HfN6NbTi2Zr2 (Pm), substitutional tin impurity at the zirconium site (site 1 of 2), 1-in-4 replacement
functional: DFT-PBEsol
lattice constant a: 4.428 Å
lattice constant b: 4.432 Å
lattice constant c: 6.985 Å
mean distance from the doped site to its 6 nearest neighbours: 2.182 Å
change in volume per atom: 0.743 %

CNTaTi (P4/mmm), substitutional zirconium impurity at the titanium site, 1-in-8 replacement
functional: DFT-PBE
lattice constant a: 3.109 Å
lattice constant c: 4.398 Å
mean distance from the doped site to its 6 nearest neighbours: 2.253 Å
change in volume per atom: 1.551 %

IK (Fm-3m), substitutional selenium impurity at the iodine site, 1-in-16 replacement
functional: DFT-PBE
lattice constant a: 7.168 Å
mean distance from the doped site to its 6 nearest neighbours: 3.510 Å
change in volume per atom: -0.822 %

Cd2HgS5Zn2 (R3m), substitutional bismuth impurity at the sulfur site (next to 4 Zn), with 6.67% bismuth
functional: DFT-PBE
lattice constant a: 4.123 Å
lattice constant c: 50.16 Å
mean distance from the doped site to its 4 nearest neighbours: 2.703 Å
change in volume per atom: 3.317 %

AlLiO2 (P41212)
functional: DFT-PBEsol
lattice constant a: 5.175 Å
lattice constant c: 6.263 Å
experimental value: a = 5.169, c = 6.268 Å (γ)

Cs5Sb3Sr2 (I4/mmm)
functional: DFT-PBE
lattice constant a: 5.988 Å
lattice constant c: 27.98 Å
density: 3.988 g/cm³
mean distance to the nearest neighbour: 3.765 Å
mean distance from Sb to its 4 nearest neighbours: 3.633 Å

C5Hf3Nb2 (C2/m), substitutional boron impurity at the carbon site (site 3 of 3), 1-in-15 replacement
functional: DFT (r2SCAN)
lattice constant a: 5.609 Å
lattice constant b: 3.238 Å
lattice constant c: 13.37 Å
mean distance from the doped site to its 6 nearest neighbours: 2.312 Å
change in volume per atom: 0.617 %

In4P3As (R3m), Pb substituting for In (site 3 of 4), 1 in 16
functional: DFT-PBEsol
lattice constant a: 4.216 Å
lattice constant c: 41.27 Å
mean distance from the doped site to its 4 nearest neighbours: 2.685 Å
change in volume per atom: 1.501 %

GaIn4Sb5 (R3m)
functional: DFT-PBEsol
lattice constant a: 4.555 Å
lattice constant c: 55.80 Å
density: 5.653 g/cm³
mean distance to the nearest neighbour: 2.769 Å
shortest distance between two atoms: 2.655 Å

Ge7Si5 (R3), substitutional nitrogen impurity at the germanium site (next to 3 Ge and 1 Si), with 7.14% nitrogen
functional: DFT (r2SCAN)
lattice constant a: 6.694 Å
lattice constant c: 19.03 Å
mean distance from the doped site to its 4 nearest neighbours: 2.081 Å
change in volume per atom: -4.776 %

CSi3 (R-3m), substitutional phosphorus impurity at the silicon site (next to 3 C), with 16.7% phosphorus
functional: DFT (r2SCAN)
lattice constant a: 3.520 Å
lattice constant c: 33.58 Å
mean distance from the doped site to its 3 nearest neighbours: 2.064 Å
change in volume per atom: 1.313 %

AlInSe2, 2D form
functional: DFT-PBEsol
lattice constant a: 3.849 Å
mean distance to the nearest neighbour: 2.547 Å
height between the outermost atoms: 5.138 Å
mean distance from Al to its 4 nearest neighbours: 2.529 Å

As2CCa2Y2 (P-6m2), substitutional selenium impurity at the arsenic site, with 25% selenium
functional: DFT (r2SCAN)
lattice constant a: 4.170 Å
lattice constant c: 12.06 Å
mean distance from the doped site to its 6 nearest neighbours: 3.027 Å
change in volume per atom: 0.056 %

Fe4Ni7Pt5 (Cmm2), substitutional iridium impurity at the platinum site (site 4 of 4), with 10% iridium
functional: DFT-PBEsol
lattice constant a: 7.220 Å
lattice constant b: 7.388 Å
lattice constant c: 7.355 Å
mean distance from the doped site to its 12 nearest neighbours: 2.572 Å
change in volume per atom: -0.309 %

Al2InO6Sc (R3)
functional: DFT-PBEsol
lattice constant a: 5.105 Å
lattice constant c: 13.26 Å

zinc-blende GeSi, substitutional phosphorus impurity at the silicon site, 1-in-16 replacement
functional: DFT-PBE
lattice constant a: 5.595 Å
mean distance from the doped site to its 4 nearest neighbours: 2.439 Å
change in volume per atom: -0.137 %

HfN3Zr2 (Immm)
functional: DFT (r2SCAN)
lattice constant a: 3.224 Å
lattice constant b: 4.558 Å
lattice constant c: 9.698 Å

Cl8Li2MnNa4 (I4/mmm)
functional: DFT-PBE
lattice constant a: 7.825 Å
lattice constant c: 11.07 Å

hexagonal F3MgRb
functional: DFT-PBEsol
lattice constant a: 5.828 Å
lattice constant c: 14.22 Å
experimental value: a = 5.857, c = 14.259 Å (6L hexagonal perovskite)

Al9BaFe2 (P6/mmm)
functional: DFT-PBEsol
lattice constant a: 7.953 Å
lattice constant c: 3.917 Å
experimental value: a = 8.019, c = 3.935 Å (300 K, neutron powder diffraction)

C2GaMgSc (P-4m2)
functional: DFT-PBEsol
lattice constant a: 3.774 Å
lattice constant c: 5.042 Å
density: 3.768 g/cm³
mean distance to the nearest neighbour: 2.246 Å
mean distance from Ga to its 6 nearest neighbours: 2.381 Å

Br4K2Pd (P4/mmm), substitutional copper impurity at the palladium site, with 16.7% copper
functional: DFT-PBEsol
lattice constant a: 7.326 Å
lattice constant c: 4.263 Å
mean distance from the doped site to its 4 nearest neighbours: 2.407 Å
change in volume per atom: -0.218 %

LuGaAl2O6 (R3), Si substituting for Ga, 1 in 4
functional: DFT-PBE
lattice constant a: 5.073 Å
lattice constant c: 13.84 Å
mean distance from the doped site to its 6 nearest neighbours: 1.890 Å
change in volume per atom: 0.711 %

Al4As5Ga (R3m)
functional: DFT-PBEsol
lattice constant a: 4.021 Å
lattice constant c: 49.23 Å